First-principles data

Formula, Space group, Case, Functional, Result, expt.
SnGe3Si2N8, Pm, "neutral N interstitial, 28-atom cell", HSE06, calculated largest eigenvalue gap in the neighborhood of the Fermi level 2.515 eV; calculated energy gap between occupied and unoccupied states 2.515 eV; net spin magnetisation per cell 1 Bohr magnetons; max. atomic spin moment ms 0.401 Bohr magnetons, -
tetragonal MgSc2Se4, "I41/amd, tetragonal", "Se-site S, 1 in 16", PBE0, calculated largest eigenvalue gap in the neighborhood of the Fermi level 2.760 eV; calculated energy gap between occupied and unoccupied states 2.760 eV, "MgSc2Se4 (Fd-3m): optical gap 2.3 eV (a weak edge, below a stronger one near 2.8 eV, at 295 K, from a Tauc plot of absorption, on a powder)"
trigonal GaSc5N6, "P-3m1, trigonal", -, PBE, calculated largest eigenvalue gap in the neighborhood of the Fermi level 0.231 eV; calculated energy gap between occupied and unoccupied states 0.231 eV, -
monoclinic Al2Ga2PAs3, "Pm, monoclinic", -, r²SCAN, calculated largest eigenvalue gap in the neighborhood of the Fermi level 1.684 eV; calculated energy gap between occupied and unoccupied states 1.684 eV, -